Simulation summary

Q: What does DFT-PBEsol give for Nb3CrC3 (R3m) (+0.75% biaxial strain in the (0001) plane)?
A: The volume per atom is 11.4 Å³/atom.

Q: What does PET-OMat-S (machine-learned potential) give for Ag3 Cu1 Li1 Zn4 (Imm2) (under biaxial strain of +0.5% in the (010) plane)?
A: The volume per atom is 15.4 Å³/atom.

Q: What does DFT-HSE06 give for YTaIr2Sb2 (Pmn21)?
A: The volume per atom is 21.2 Å³/atom.

Task: estimate the DFT-r2SCAN result for F1 Ge1 O3 Pb1 Tl1 (P-6m2) (at 15 gigapascals).
Answer: volume per atom 16.3 Å³/atom

Task: estimate the r2SCAN+D3(BJ) result for C12H14Cl4N4O2Pt (P-1) (at 6 gigapascals).
Answer: volume per atom 9.0 Å³/atom
In the lab, C12H14Cl4N4O2Pt (P-1) at ambient pressure shows a volume of 11.25 Å³/atom (173 K, diffraction).

Q: What does PET-OMat-S (machine-learned potential) give for As1 Bi2 Hf6 (P-62m)?
A: The volume per atom is 22.0 Å³/atom.

Task: estimate the DFT-r2SCAN result for Ga2 O6 V7 (C2/m) (remark: doubtful: a missing or small moment may come from starting with too little spin, or none).
Answer: volume per atom 10.5 Å³/atom

Q: What does HSE06+D3 give for C2 N2 (Pbca) (under biaxial strain of -1% in the (001) plane)?
A: The volume per atom is 17.3 Å³/atom.

Task: estimate the DFT-r2SCAN result for Cu2SnBi (P3m1).
Answer: volume per atom 20.0 Å³/atom

Task: estimate the MACE-MPA-0 (machine-learned potential) result for Ag2 Cd1 Ge1 O3 Se1 (Cm).
Answer: volume per atom 17.6 Å³/atom

Task: estimate the rev-vdW-DF2 result for Po1 Se2 (R-3m).
Answer: volume per atom 29.3 Å³/atom

Task: estimate the DFT-HSE06 result for CuZn2AlTe4 (Ama2).
Answer: volume per atom 28.3 Å³/atom

Q: What does DFT-r2SCAN give for Ag5 Cu1 (P4/mmm)?
A: The volume per atom is 16.3 Å³/atom.

Task: estimate the r2SCAN+SOC result for alpha-NbO2 (I41/a).
Answer: volume per atom 11.8 Å³/atom
When it is measured, the volume is 11.59 Å³/atom (diffraction).

Q: What does DFT-PBEsol give for Hg5 Se5 Te1 Zn1 (P3)?
A: The volume per atom is 28.6 Å³/atom.

Q: What does DFT-PBEsol give for Co1 H4 K2 O10 S2 (P-1)?
A: The volume per atom is 11.5 Å³/atom.

Q: What does DFT-r2SCAN give for Cl10 K1 Li1 Sn4 (I422)?
A: The volume per atom is 26.9 Å³/atom.

Task: estimate the DFT-PBEsol result for Cs2InF5 (P4/mmm).
Answer: volume per atom 23.1 Å³/atom

Q: What does HSEsol give for Ta2WGe2 (P4/mbm)?
A: The volume per atom is 15.7 Å³/atom.

Task: estimate the DFT-r2SCAN result for Ge2 Ir1 Rh1 Sr1 (I-4m2) (under biaxial strain of +0.5% in the (110) plane).
Answer: volume per atom 19.3 Å³/atom

Q: What does SevenNet-l3i5 (machine-learned potential) give for Pt3ZnPbSb (Amm2)?
A: The volume per atom is 20.6 Å³/atom.

Q: What does LAK give for Ba5 Bi2 O1 Te1 (P4/mmm)?
A: The volume per atom is 41.3 Å³/atom.

Q: What does DFT-PBEsol give for Co1 Cu10 Ni5 (Cmmm)?
A: The volume per atom is 10.9 Å³/atom.

Task: estimate the HISS+SOC result for AgAuNiSn (P3m1).
Answer: volume per atom 17.4 Å³/atom